DFT results

Experiment gives AgF (Fm-3m) a = 4.92 Å (cF8).
Task: estimate the BLYP result for rock-salt silver(I) fluoride.
Answer: a-axis lattice constant 5.105 Å

Experiment gives ZrZn2 (Fd-3m) a = 7.393 Å.
Task: estimate the r2SCAN+D4 result for cubic Laves phase ZrZn2.
Answer: a-axis lattice constant 7.335 Å

In the lab, Cu2Sb (P4/nmm) shows a = 4, c = 6.092 Å (tetragonal).
Q: What does RPBE give for cuprostibite (dicopper antimonide)?
A: The a-axis lattice constant is 4.088 Å and the lattice constant c is 6.182 Å.

As measured, Ni3TeO6 (R3) has a = 5.106, c = 13.762 Å (295 K, X-ray powder diffraction).
Q: What does HSEsol give for Ni3TeO6 (R3)?
A: The a-axis lattice constant is 5.054 Å and the lattice constant c is 13.649 Å.

Measurements on OsSb2 (Pnnm) find a = 5.941, b = 6.687, c = 3.211 Å (diffraction, on the paper's own axes).
Task: estimate the B3LYP result for OsSb2 (Pnnm).
Answer: a-axis lattice constant 6.010 Å, length of lattice vector b 6.795 Å and lattice constant c 3.298 Å

Experiment gives BiSBr (Pnma) a = 8.02, b = 4.01, c = 9.7 Å (diffraction, on the paper's own axes).
Q: What does PBEsol give for demicheleite-(Br) (bismuth sulfobromide)?
A: The a-axis lattice constant is 8.121 Å, the length of lattice vector b is 4.023 Å and the lattice constant c is 9.859 Å.

In the lab, UAs2 (P4/nmm) shows a = 3.954, c = 8.116 Å (Cu2Sb type (C38), X-ray powder diffraction).
Q: What does PBEsol give for uranium diarsenide (P4/nmm)?
A: The a-axis lattice constant is 3.913 Å and the lattice constant c is 7.911 Å.

In experiments on CrCl2 (Pnnm), a = 5.957, b = 6.621, c = 3.48 Å (diffraction, on the paper's own axes).
Task: estimate the BEEF-vdW result for chromium(II) chloride (Pnnm).
Answer: a-axis lattice constant 6.230 Å, length of lattice vector b 7.124 Å and lattice constant c 3.467 Å

When SeO2 (P42/mbc) is measured, a = 8.353, c = 5.051 Å (tetragonal).
Task: estimate the vdW-DF3-opt2 result for alpha-selenium dioxide.
Answer: a-axis lattice constant 8.274 Å and lattice constant c 5.110 Å

Experimentally, TlPbI3 (Cmcm) has a = 4.625, b = 14.885, c = 11.857 Å (diffraction, on the paper's own axes).
Task: estimate the HSE06 result for TlPbI3 (Cmcm).
Answer: a-axis lattice constant 4.694 Å, length of lattice vector b 15.369 Å and lattice constant c 11.924 Å

Experimentally, Cs3Sb2I9 (P-3m1) has a = 8.42, c = 10.386 Å.
Q: What does PBE0 give for 2D layered perovskite cesium antimony iodide?
A: The a-axis lattice constant is 8.617 Å and the lattice constant c is 10.557 Å.

In experiments on KNb3O8 (Cmcm), a = 3.799, b = 21.16, c = 8.903 Å (diffraction, on the paper's own axes).
Task: estimate the revPBE result for potassium triniobate (Cmcm).
Answer: a-axis lattice constant 3.829 Å, length of lattice vector b 22.081 Å and lattice constant c 9.192 Å

In experiments on CaSnSiO5 (C2/c), a = 6.668 Å (X-ray diffraction, on the paper's own axes).
Task: estimate the vdW-DF2 result for malayaite (CaSnSiO5).
Answer: a-axis lattice constant 6.845 Å, length of lattice vector b 9.109 Å, lattice constant c 7.318 Å and β 113.57 deg

When Hf3N4 (I-43d) is measured, a = 6.701 Å (Th3P4 type).
Task: estimate the MS2 result for cubic Hf3N4 (I-43d).
Answer: a-axis lattice constant 6.655 Å

As measured, W (Im-3m) has a = 3.165 Å (cubic, 293 K, asymmetric X-ray film method).
Task: estimate the revPBE result for tungsten (Im-3m).
Answer: a-axis lattice constant 3.193 Å

Experiment gives GaF3 (R-3c) a = 5.012, c = 12.99 Å (293 K, diffraction).
Task: estimate the vdW-DF2 result for gallium fluoride (R-3c).
Answer: a-axis lattice constant 5.047 Å and lattice constant c 13.471 Å

Experiment gives KCu3S2 (C2/m) a = 14.773, b = 3.946, c = 8.182 Å (single crystal, X-ray diffraction, on the paper's own axes).
Q: What does revTPSS give for potassium copper sulfide (KCu3S2) (C2/m)?
A: The a-axis lattice constant is 14.391 Å, the length of lattice vector b is 3.823 Å, the lattice constant c is 8.239 Å and the β is 112.63 deg.

In the lab, TmPO4 (I41/amd) shows a = 6.822, c = 5.98 Å (zircon, powder XRD).
Q: What does HSE06 give for thulium phosphate (I41/amd)?
A: The a-axis lattice constant is 6.823 Å and the lattice constant c is 5.939 Å.

Task: estimate the HSE06 result for potassium tin sulfide (K2Sn2S5) (C2/c).
Answer: a-axis lattice constant 11.174 Å, length of lattice vector b 7.889 Å, lattice constant c 11.567 Å and β 108.35 deg

When K2Si4O9 (P63/m) is measured, a = 6.612, c = 9.51 Å (high-pressure phase K2SiSi3O9).
Task: estimate the LAK result for potassium tetrasilicate (P63/m).
Answer: a-axis lattice constant 6.614 Å and lattice constant c 9.527 Å

As measured, CeRu4Sb12 (Im-3) has a = 9.266 Å (filled skutterudite).
Task: estimate the r2SCAN result for cerium ruthenium antimonide (CeRu4Sb12) (Im-3).
Answer: a-axis lattice constant 9.327 Å

As measured, Pd2ZrIn (Fm-3m) has a = 6.569 Å (polycrystal, 295 K, powder X-ray diffraction).
Q: What does RPBE give for Pd2ZrIn (Fm-3m)?
A: The a-axis lattice constant is 6.682 Å.

In the lab, Bi4GeTe7 (P-3m1) shows a = 4.348 Å (trigonal).
Q: What does PBE+D3 give for Bi4GeTe7 (P-3m1)?
A: The a-axis lattice constant is 4.350 Å and the lattice constant c is 23.677 Å.

When Cr3B4 (Immm) is measured, a = 2.949, b = 2.992 Å (powder, X-ray diffraction, on the paper's own axes).
Task: estimate the AM05 result for chromium boride (Cr3B4) (Immm).
Answer: a-axis lattice constant 2.919 Å, length of lattice vector b 2.875 Å and lattice constant c 12.929 Å